DFT results

formula	space group	case	method	result	experiment
trigonal SrZn2Ge2	P-3m1, no. 164	-	PBEsol	ΔH_f -0.21 eV per atom	-
trigonal CaBe2P2	P-3m1, no. 164	-	DD-RSH-CAM	calculated band gap 1.40 eV	-
CdZrO3	Pnma	-	HSE06	calculated E_g^dir 4.163 eV	-
tetragonal AlPdAu6	I4/mmm, no. 139	lattice parameters set to MgPdAu6 values	r²SCAN	N(E) within ~0.2 eV of E_F 0.280 states/eV per atom	-
orthorhombic Ta6NiPt3	Amm2, no. 38	under biaxial strain of -1.5% in the (100) plane	HSE06	calculated band gap 0.00 eV	-
monoclinic KRb3Pd2O4	Cm, no. 8	-	PBEsol	B_0 59 GPa	-
Ga4AlBN2As4	Cm	-	rev-vdW-DF2	N(E) within ~0.4 eV of E_F 0.086 states/eV per atom	-
orthorhombic BaS3	Cmcm, no. 63	lattice parameters set to BaSe3 values	mTASK	calculated E_g^dir 2.841 eV	BaS3 (P-421m): optical gap = 2.6 eV (give or take 0.1, at room temperature, from a Tauc plot of transmittance, on a polycrystalline film)
rhombohedral Pb4SSe2Te	R3m, no. 160	-	MN15-L	conduction-band effective mass 0.39 m0	-
tetragonal NbRh2Zn	P4/mmm, no. 123	-	HISS	V/N 14.4 A^3/atom	-
orthorhombic Ga3AsSb2	Cmc2_1, no. 36	-	PBEsol	minimum optical phonon frequency ω_min at the Γ point (imaginary modes negative) 39.64 cm⁻¹; lattice thermal conductivity (κ_xx + κ_yy + κ_zz)/3 at 300 K 14.93 W/mK; average lattice thermal conductivity of the isotopically pure crystal at 300 K 15.13 W/mK	-
tetragonal PtCu2In	I-4m2, no. 119	-	r²SCAN	ρ_calc 12.39 g/cc; mean nearest-neighbour distance 2.722 angstrom; a-axis length 3.850 angstrom; lattice parameter c 7.901 angstrom; mean Cu-site bond distance (CN = 12) 2.746 angstrom	-